Computed values

## K2AuAgO4 [Amm2]
HSE06 hybrid DFT results
mean atomic volume: 19.5 Å³/atom

## GaAl2AsSb2 [Cm]
DFT (PBEsol) results
mean atomic volume: 26.8 Å³/atom

## V [Im-3m]
MEAM (force field) results
mean atomic volume: 13.9 Å³/atom
observed: volume = 13.88 Å³/atom (diffraction)

## La2OsRhSi4 [Pm]
r2SCAN meta-GGA results
mean atomic volume: 19.1 Å³/atom

## Ni₃Pt₅Co₂ [C2/m, monoclinic]
PET-OMat-S (machine-learned potential) results
mean atomic volume: 13.4 Å³/atom

## NiMnFeCa₄C₅ [Cm, monoclinic]
PET-OMat-S (machine-learned potential) results
mean atomic volume: 16.1 Å³/atom

## PdZr₂H₂ [I4/mmm, tetragonal]
PET-MAD-S 1.6 (machine-learned potential) results
mean atomic volume: 13.0 Å³/atom

## CsRbKCdF5 [Imm2]
r2SCAN meta-GGA results
mean atomic volume: 20.3 Å³/atom

## Cd₃S₂Se [C2/c, monoclinic]
r2SCAN meta-GGA results
mean atomic volume: 21.2 Å³/atom

## ZrTi2V [P4/mmm]
DFT (PBEsol) results
mean atomic volume: 17.0 Å³/atom

## NiCuIr₂ [Pmm2, orthorhombic]
PET-OMat-S (machine-learned potential) results
mean atomic volume: 13.1 Å³/atom

## 1T-SnSSe
r2SCAN+D3(BJ) results
mean atomic volume: 24.6 Å³/atom

## In₄Rh₅Nb [P4/mmm, tetragonal]
r2SCAN meta-GGA results
mean atomic volume: 16.3 Å³/atom

## CsScS2 [R3m]
r2SCAN+rVV10+SOC results
mean atomic volume: 25.6 Å³/atom

## Ni₂Ca₃O₆ [I4/mmm, tetragonal]
r2SCAN meta-GGA results
mean atomic volume: 11.7 Å³/atom

## AlCuCa [Pnma, orthorhombic]
r2SCAN meta-GGA results
mean atomic volume: 19.7 Å³/atom

## Cu₂CaBaSi₂ [P-3m1, trigonal]
r2SCAN meta-GGA results
mean atomic volume: 22.5 Å³/atom

## IrPdV₁₄ [Pm-3m, cubic]
r2SCAN meta-GGA results
mean atomic volume: 13.3 Å³/atom

## Al4TeS5 [Imm2]
HSE06 hybrid DFT results
mean atomic volume: 24.9 Å³/atom

## GaSr₂SiN [P2₁/m, monoclinic]
r2SCAN meta-GGA results
mean atomic volume: 23.2 Å³/atom

## Ag₃RuSc₄ [P4/mmm, tetragonal]
r2SCAN+rVV10 results
mean atomic volume: 18.7 Å³/atom

## Al₄Ga₃InSbAs₇ [P1, triclinic]
DFT (PBEsol) results
mean atomic volume: 24.2 Å³/atom

## MgCa₂Se₃ [Immm, orthorhombic]
r2SCAN meta-GGA results
mean atomic volume: 24.3 Å³/atom

## GaAl₃In₆P₁₀ [C2, monoclinic]
HSE06 hybrid DFT results
mean atomic volume: 23.4 Å³/atom

## gallium nitride [P-6m2, hexagonal]
vdW-DF3-opt2 results
mean atomic volume: 13.4 Å³/atom
observed: GaN (P63mc): volume = 11.52 Å³/atom (diffraction)

## TiRb₂BrCl₅ [I4mm, tetragonal]
SOGGA results
mean atomic volume: 27.5 Å³/atom

## Ga₂InMg₅ [C222, orthorhombic]
DFT (PBEsol) results
mean atomic volume: 20.5 Å³/atom

## Ruddlesden-Popper Ba2SnO4 [I4/mmm]
r2SCAN meta-GGA results
mean atomic volume: 16.5 Å³/atom
observed: volume = 16.17 Å³/atom (diffraction)

## Au₂MgCa [P4/mmm, tetragonal]
DFT (PBEsol) results
mean atomic volume: 20.0 Å³/atom

## Zr4O4Te3S [I4mm]
HSE06+D3 results
mean atomic volume: 19.1 Å³/atom

## Zn₂RbCsP₂ [P-3m1, trigonal]
r2SCAN+D3(BJ)-ATM results
mean atomic volume: 26.8 Å³/atom

## FePt2Pd2Ni3 [P2/m]
MACE-MPA-0 (machine-learned potential) results
mean atomic volume: 13.7 Å³/atom